We ran GFN1-xTB (tight binding) on WMo3Se8 (#187) (biaxially strained by +1% in the (0001) plane) (remark: doubtful: it relaxed to a cell whose proportions differ from the given one's by over 8%) and found that its elastic strain energy is 1.985 meV/atom and its average in-plane stress (σ_xx + σ_yy)/2 (tensile > 0) is 1.587 GPa.
We ran HSE06@PBE on magnesite (MgCO3) (R-3c) and found that its calculated minimum direct band gap is 7.705 eV.
When Mn2SSe (#156) is calculated with PBE (remark: not the ground state), the magnetization M is 2.47 μ_B/atom.
We ran PBEsol on Nb4InC3 (#194) (uniaxially strained by +1.6% along [0001]) and found that its average strain perpendicular to the loading direction is -0.337 %.
When ScMn2AlC (#123) (ferromagnetic configuration) is calculated with PBEsol, the lattice constant a is 3.831 Å, the cell parameter along the c axis is 4.307 Å, the crystallographic density D_x is 5.093 g/cc and the nearest-neighbor distance averaged over all atoms is 2.122 Å.
We ran rev-vdW-DF2 on 1T-hafnium diselenide (#164) (biaxially strained by -3% in the (0001) plane) (remark: without LO-TO splitting) and found that its ω_max(Γ) is 229 cm^-1.
We ran LDA on YSi2NbO8 (#82) and found that its E_form is -3.32 eV/atom.
When MoSSe (#164) is calculated with PBE+D3(BJ), the calculated band-gap energy is 0.57 eV. In experiments on MoSSe (P3m1), the band gap is 1.96 eV (film, 1 layer, 13 K, scanning tunnelling spectroscopy).
When cubic potassium niobate (at the lattice parameters of AgNbO3) is calculated with PBEsol (remark: without LO-TO splitting), the ω_max(Γ) is 519 cm^-1. Measurements on unstrained KNbO3 (cubic, Pm-3m) find a highest zone-centre phonon of 826 cm⁻¹ (710 K, LO3 mode, IR reflectance).
We ran revPBE on chalcopyrite ZnSnAs2 (I-42d) (at 3 GPa) and found that its V/N is 26.3 Å3/atom. Measurements on ZnSnAs2 (I-42d) at ambient pressure find a volume of 25.04 Å³/atom (diffraction).
When CaCu5-type LaCo5 (P6/mmm) (+1.5% biaxial strain in the (0001) plane) is calculated with PBE, the strain component in the direction normal to (0001) is -1.548 %.
We ran PBE on Hf2CN (C2/m) (P-3m1 order) and found that its V/N is 12.2 Å3/atom.
We ran PBEsol on InGaAlP3 (#186) (remark: doubtful) and found that its conduction-band effective mass is 0.13 m_0.
When CdHg5Te6 (C2) is calculated with LDA, the lattice constant a is 7.673 Å, the cell parameter along the b axis is 4.440 Å, the cell parameter along the c axis is 20.19 Å, the crystallographic density D_x is 9.082 g/cc, the nearest-neighbor distance averaged over all atoms is 2.718 Å and the β angle of the conventional unit cell is 91.02 degrees.
When CaIn2Al2 (#44) is calculated with PBE+D3, the E_form is -0.18 eV/atom.
We ran PBE on GaAl3N4 (P-43m) and found that its reciprocal of the direction-averaged inverse hole effective mass is 0.630 m_0.
We ran LAK on Cu3Au-type Ni3Mn (biaxially strained by +1% in the (111) plane) and found that its magnetization M is 1.39 μ_B/atom. In experiments on unstrained Ni3Mn (Cu3Au(L1_2) type, ordered, Pm-3m), the saturation moment per atom is 1.1 μB (extrapolated to 0 K, highest reported value).
We ran optB88-vdW on W2MoS3Se3 (Cm) (+1.6% biaxial strain in the (001) plane, other dimensions held) and found that its elastic strain energy is 4.132 meV/atom and its average in-plane stress (σ_xx + σ_yy)/2 (tensile > 0) is 1.961 GPa.
We ran rigid-ion Morse (force field) on MgZn4O5 (#160) (biaxially strained by -2.25% in the (0001) plane) and found that its elastic strain energy is 9.466 meV/atom and its average in-plane stress (σ_xx + σ_yy)/2 (tensile > 0) is -5.869 GPa.
We ran r2SCAN on wurtzite boron nitride (uniaxial strain ∥ [0001]: +3%, transverse dimensions constant) and found that its softest optical mode frequency at q = 0 (negative if unstable) is 479.6 cm^-1 and its one-third of the trace of the high-frequency dielectric tensor is 4.518. When unstrained BN (phase not stated) is measured, the electronic permittivity is 4.5.
We ran EAM (force field) on TaW2 (#69) (biaxially strained by +2.4% in the (001) plane) and found that its elastic strain energy is 25.32 meV/atom and its average in-plane stress (σ_xx + σ_yy)/2 (tensile > 0) is 9.791 GPa.
We ran revPBE on cobalt monogermanide (#221) and found that its V/N is 12.8 Å3/atom.
We ran rigid-ion Morse (force field) on BST50 (#123) (biaxially strained by -1.2% in the (100) plane) and found that its V/N is 12.3 Å3/atom.
We ran PBEsol on α-ZrSi (Pnma) and found that its crystallographic density D_x is 5.723 g/cc, its nearest-neighbor distance averaged over all atoms is 2.589 Å, its lattice constant a is 6.949 Å, its cell parameter along the b axis is 3.774 Å, its cell parameter along the c axis is 5.279 Å and its mean distance between the zirconium site and the 7 closest atoms is 2.769 Å. Experiment gives ZrSi (Pnma) a density of 5.56 g/cm³ (B27 orthorhombic) and a = 6.993, b = 3.784, c = 5.3 Å (powder, Debye-Scherrer XRD, on the paper's own axes).